Formula; Space group; System; observed; Method; Remark; Result
monoclinic AuNb5; C2/m, no. 12; -; -; PET-MAD-S 1.6 (machine-learned potential); -; "VRH shear modulus G 46.60 GPa; isotropic Young's modulus in the Voigt–Reuss–Hill (VRH) scheme 126.7 GPa; Hill-averaged Poisson ratio 0.359; longitudinal sound speed in the polycrystalline material 4.568 km/s; transverse sound velocity vt of the polycrystalline aggregate 2.143 km/s; Debye temperature derived from elastic moduli 273.8 K"
orthorhombic CIN; Pmmn, no. 59; -; -; r2SCAN+D3(BJ); doubtful: it relaxed to a cell whose proportions differ from the given one's by over 8%; average volume per atom 26.2 A^3/atom
rhombohedral ordered Ga0.6Al0.4P0.8As0.2; R3m, no. 160; +0.5% isotropic strain within the (0001) plane; -; MS1; -; me* 0.37 mₑ
orthorhombic Ni5Mo; Cmmm, no. 65; -; -; EAM (force field); -; average volume per atom 11.5 A^3/atom
tetragonal niobium arsenide; I4_1md, no. 109; -; volume 17.39 Å³/atom (diffraction); r2SCAN meta-GGA; -; average volume per atom 17.6 A^3/atom
monoclinic CrCsAs2S7; C2, no. 5; -; -; SevenNet-l3i5 (machine-learned potential); not the ground state; average volume per atom 29.8 A^3/atom
hexagonal Ni5Co; P-62m, no. 189; (0001) in-plane biaxial strain of +2%, no out-of-plane cell relaxation; -; TM; -; "density of states within about 0.2 eV of the Fermi energy 1.540 states/eV per atom; near-EF spin polarization -79.47 %; largest single-site spin moment (m_max) 1.895 μB"
hexagonal CaBaAsH; P6_3mc, no. 186; -; -; r2SCAN meta-GGA; -; "VRH shear modulus G 16.30 GPa; isotropic Young's modulus in the Voigt–Reuss–Hill (VRH) scheme 41.89 GPa; second-order elastic constant C11 62.06 GPa; second-order elastic constant C12 26.62 GPa; second-order elastic constant C13 26.03 GPa"
rhombohedral ordered Ca2AsCl0.5I0.5; R-3m, no. 166; ordered R-3m structure with 20% unlike-atom pairs; -; r2SCAN meta-GGA; -; me* 1.78 mₑ
monoclinic SnIn2ZnN4; Pm, no. 6; -; -; SOGGA11; -; "VRH shear modulus G 48.77 GPa; isotropic Young's modulus in the Voigt–Reuss–Hill (VRH) scheme 130.4 GPa; Hill-averaged Poisson ratio 0.337; longitudinal sound speed in the polycrystalline material 5.450 km/s; transverse sound velocity vt of the polycrystalline aggregate 2.706 km/s; Debye temperature derived from elastic moduli 369.6 K"
MgTaPtAu; I-4m2; -; -; DFT (PBEsol); -; E_f -0.50 eV atom⁻¹
monoclinic NbVO4; P2_1/m, no. 11; strained +4.5% in shear between [001] and [100]; -; HSE06 hybrid DFT; -; net magnetic moment μ 0.33 Bohr magnetons per atom
tetragonal AuMgRbTe2; I-4m2, no. 119; -; -; PBEsol+D3(BJ); doubtful: the cell is unstable against strain in DFT; "second-order elastic constant C44 10.34 GPa; Hill-averaged Poisson ratio 0.324; longitudinal sound speed in the polycrystalline material 2.878 km/s; transverse sound velocity vt of the polycrystalline aggregate 1.470 km/s; Debye temperature derived from elastic moduli 160.9 K"
Ti2GaN; R-3m; -; -; r2SCAN meta-GGA; -; E_f -1.28 eV atom⁻¹
monoclinic Ag4Ni7; C2/m, no. 12; -; -; r2SCAN meta-GGA; -; calculated bandgap 0.00 eV
trigonal ordered MoTaS1.5Te2.5; P3m1, no. 156; -; -; vdW-DF2; -; average volume per atom 26.6 A^3/atom
rhombohedral Pb3Si4C2Ge5; R3m, no. 160; -; -; rSCAN; -; calculated bandgap 0.00 eV
cinnabar cadmium telluride; -; strained +3% in shear between [11-20] and [1-100]; -; r2SCAN meta-GGA; -; "energy difference ΔE with respect to the unstrained lattice 1.618 meV per atom; τ_shear 0.546 GPa"
trigonal RhCaO6Br; P312, no. 149; lattice fixed to that of SrRhO6Br; -; r2SCAN meta-GGA; -; bulk elastic modulus 78 GPa
Re3Ir; Pm-3m; +2% biaxial strain in the (001) plane, other dimensions held; -; HSE12; -; calculated bandgap 0.00 eV
trigonal MoNbSi3C5; P3m1, no. 156; -; -; DFT (PBEsol); -; average volume per atom 11.5 A^3/atom
monoclinic Ga2MgSr2As4; C2/m, no. 12; strained +4.5% in shear between [100] and [010]; -; DFT (PBEsol); -; "density of states within about 0.2 eV of the Fermi energy 0.194 states/eV per atom; energy difference ΔE with respect to the unstrained lattice 4.069 meV per atom; τ_shear 1.237 GPa"
trigonal Cd2Cu2Mg3P4; P-3m1, no. 164; lattice fixed to that of Mg3Cu2Zn2P4; -; r2SCAN meta-GGA; -; "average distance from each atom to its closest neighbor 2.475 angstrom; average Cd-site bond length (7 nearest neighbors) 2.738 angstrom"
Zr4N2O5; I4cm; -1% biaxial strain in the (110) plane; -; r2SCAN meta-GGA; -; "energy difference ΔE with respect to the unstrained lattice 3.067 meV per atom; mean in-plane stress σ∥ (positive = tensile) -4.086 GPa"
Sr2HfPtO6; Fm-3m; at 5 GPa; -; DFT-LDA; -; calculated smallest direct gap 2.032 eV
trigonal ScSiTe3; P-31m, no. 162; -; -; r2SCAN+D3(BJ); -; me* 0.52 mₑ
LiZrPdGa; P-43m; on the lattice of LiZrPdAl; -; AM05; -; density of states within about 0.4 eV of the Fermi energy 0.292 states/eV per atom
monoclinic ScYN2; C2, no. 5; -; -; r2SCAN meta-GGA; -; "lattice constant a 5.779 angstrom; unit-cell parameter b 10.00 angstrom; c lattice constant 5.774 angstrom; crystal density 5.131 g/cm^3; average distance from each atom to its closest neighbor 2.294 angstrom; conventional unit-cell parameter β 109.6 °"
Sr2Nb2O7; Cmc21; -3% biaxial strain in the (001) plane; unstrained Sr2Nb2O7 (layered perovskite, Cmc21): band gap 3.9 eV; HSE06 hybrid DFT; -; calculated smallest direct gap 4.807 eV
monoclinic ordered CdS0.2Se0.2Te0.6; Cm, no. 8; +4.5% isotropic strain within the (001) plane; -; PBE0; -; calculated bandgap 1.76 eV
trigonal Sn6Co5Au; P-3m1, no. 164; -; -; r2SCAN meta-GGA; -; average volume per atom 18.0 A^3/atom
tetragonal RuBaO4; I4_1/amd, no. 141; lattice fixed to that of CaRuO4; -; SCAN; -; net magnetic moment μ 0.16 Bohr magnetons per atom